Computed values

crystal	symmetry	case	theory	remark	maximum zone-center phonon frequency (no LO-TO splitting) [cm-1]	lab value
CaF2	Fm-3m	-	PET-OMat-S (machine-learned potential)	without LO-TO splitting	306	highest zone-centre phonon 320 cm⁻¹ (fluorite, Raman spectroscopy)
tetragonal Nb₂CN	P4/mmm	-	PBEsol	without LO-TO splitting	556	-
InAl3Sb2As2	P-4m2	-	PBEsol	without LO-TO splitting	347	-
xenotime-type lutetium phosphate	-	under 3 GPa pressure	PBEsol	without LO-TO splitting	1058	LuPO4 (I41/amd) at ambient pressure: highest zone-centre phonon 1067 cm⁻¹ (295 K, micro-Raman)
sinoite (disilicon dinitride oxide)	-	[010] axis strained uniaxially by +2%	PBEsol	without LO-TO splitting	1064	-
Cu3Au-type PtCu₃	-	(111) in-plane biaxial strain of +1.5%, no out-of-plane cell relaxation	r2SCAN	without LO-TO splitting	219	-
trigonal In₂AlP₂As	P3m1	-	MACE-MPA-0 (machine-learned potential)	without LO-TO splitting	411	-
tetragonal Cd₃SnSe₄	P4/mmm	-	PBEsol	without LO-TO splitting	162	-